DFT results

At the DFT-PBE level, hexagonal RuZr6Te2 [P-62m, no. 189] shows an atomic volume of 21.8 Å^3/atom.
At the r²SCAN+U level, tetragonal FeCuLiF6 [P42nm, no. 102] shows an atomic volume of 11.1 Å^3/atom.
At the optB86b-vdW level, tetragonal IrBaSi [P4/nmm, no. 129] shows an atomic volume of 26.9 Å^3/atom.
When GdIr2B2 (Fddd) is measured, the volume is 14.56 Å³/atom (diffraction). At the DFT-PBE level, GdIr2B2 [Fddd] shows an atomic volume of 14.9 Å^3/atom.
According to DFT-r2SCAN, orthorhombic IrOsB2 [Pmm2, no. 25] has an atomic volume of 10.5 Å^3/atom.
At the DFT-r2SCAN level, tetragonal InNa5O4 [P-42m, no. 111] shows an atomic volume of 14.7 Å^3/atom.
According to r²SCAN+D4, Ge4ICl [P3m1] has an atomic volume of 27.8 Å^3/atom.
Measurements on LaCoO3 (Pm-3m) find a volume of 11.15 Å³/atom (diffraction). At the r²SCAN+U level, orthorhombic LaCoO3 (lanthanum cobalt oxide) [Pnma, no. 62] shows an atomic volume of 11.6 Å^3/atom.